{"compound": "Ge3Sn2Se4Te", "space_group": "R3m", "method": "r2SCAN", "average electron effective mass [m_0]": 0.28}
{"compound": "Al2Co5FeV4", "space_group": "#139", "method": "MACE-MPA-0 (machine-learned potential)", "remark": "doubtful: it relaxed to a cell whose proportions differ from the given one's by over 8%", "bulk elastic modulus [GPa]": 190}
{"compound": "MgSiTe4Tl2", "space_group": "#121", "method": "AM05", "orientationally averaged effective hole mass (harmonic average) [m_0]": 0.430, "Voigt–Reuss–Hill shear modulus [GPa]": 10.93, "Hill Young's modulus E_H [GPa]": 28.15, "C11 [GPa]": 32.03, "C12 [GPa]": 15.24}
{"compound": "AgAuAlGaSe4", "space_group": "I-4", "method": "r2SCAN", "average electron effective mass [m_0]": 0.09}
{"compound": "Be6OS5", "space_group": "#157", "system": "biaxial ε_∥ = +1.6%, (0001) plane", "method": "HSE06", "computed lowest direct band-gap energy E_dir [eV]": 4.980}
{"compound": "Pt2Si", "space_group": "I4/mmm", "system": "-2.4% biaxial strain in the (100) plane", "method": "HSE06", "remark": "without LO-TO splitting", "ω_max(Γ) [1/cm]": 364}
{"compound": "Br2Li5N", "space_group": "#71", "method": "B1WC", "computed VBM–CBM gap [eV]": 3.3}
{"compound": "YCuSnSe2S", "space_group": "Cc", "method": "PBEsol", "softest optical mode frequency at q = 0 (negative if unstable) [1/cm]": 35.00}
{"compound": "O6P2Pd", "space_group": "#53", "method": "N12", "E_form [eV atom⁻¹]": -1.8}
{"compound": "AuHf2Ni", "space_group": "#38", "method": "SevenNet-0 (machine-learned potential)", "bulk elastic modulus [GPa]": 140}
{"compound": "B1 ScSe", "system": "+1.5% biaxial strain parallel to (110), zero out-of-plane strain", "method": "PBEsol", "softest optical mode frequency at q = 0 (negative if unstable) [1/cm]": 222.9}
{"compound": "Mg3Cu2In", "space_group": "P4/mmm", "system": "-1.5% biaxial strain in the (001) plane", "method": "PET-MAD-S 1.6 (machine-learned potential)", "strain energy per atom [meV per atom]": 1.595, "average in-plane normal stress (+ tensile, − compressive) [GPa]": -0.989}
{"compound": "ordered In0.5Al0.5O", "space_group": "#8", "method": "evGW0@r²SCAN", "computed lowest direct band-gap energy E_dir [eV]": 1.652}
{"compound": "CuAu-ordered InGaP2", "space_group": "P-4m2", "method": "HSE06", "computed lowest direct band-gap energy E_dir [eV]": 1.801, "experimental value": "Ga0.5In0.5P (alloy, F-43m): band gap 1.98 eV"}
{"compound": "Ca2InRh3", "space_group": "#166", "method": "PBEsol", "bulk elastic modulus [GPa]": 114}
{"compound": "AlBN2", "space_group": "P3m1", "system": "at 6 GPa", "method": "TM", "computed lowest direct band-gap energy E_dir [eV]": 5.300}
{"compound": "Mg3NiO4", "space_group": "#221", "method": "PBEsol", "average volume per atom [Å³/atom]": 9}
{"compound": "NNb", "space_group": "#109", "system": "biaxial ε_∥ = -2.4%, (001) plane", "method": "PBEsol", "average volume per atom [Å³/atom]": 10, "experimental value": "unstrained NNb (Fm-3m): volume 10.47 Å³/atom (diffraction)"}
{"compound": "SnGeSi4", "space_group": "Imm2", "system": "at 2 GPa", "method": "PET-OMat-S (machine-learned potential)", "lattice thermal conductivity (κ_xx + κ_yy + κ_zz)/3 at 300 K [W/(m K)]": 42.15, "average κ_L at 300 K (isotopically pure) [W/(m K)]": 47.05}
{"compound": "AgSn2", "space_group": "#225", "system": "biaxial ε_∥ = -0.8%, (111) plane", "method": "r2SCAN", "a-axis lattice constant [Å]": 6.746, "mass density [g/cm^3]": 7.476, "average nearest-neighbor distance [Å]": 2.919, "shortest bond length from Sn to its first coordination sphere [Å]": 2.919, "maximum distance from Sn to its first-shell neighbors [Å]": 2.928, "strain perpendicular to the (111) plane [%]": 2.001}
{"compound": "AgPtW", "space_group": "#129", "method": "WC", "computed VBM–CBM gap [eV]": 0.0}
{"compound": "ordered Nb0.5Ta0.5C", "space_group": "#99", "method": "PET-OMAD-S (machine-learned potential)", "average volume per atom [Å³/atom]": 11}
{"compound": "AlMnSi", "space_group": "#107", "method": "RPA@PBEsol", "remark": "doubtful: it includes the strain energy of another functional's geometry", "E_form [eV atom⁻¹]": -0.4}
{"compound": "I6MgV2", "space_group": "#12", "method": "LDA", "magnetization M [μB per atom]": 0.7}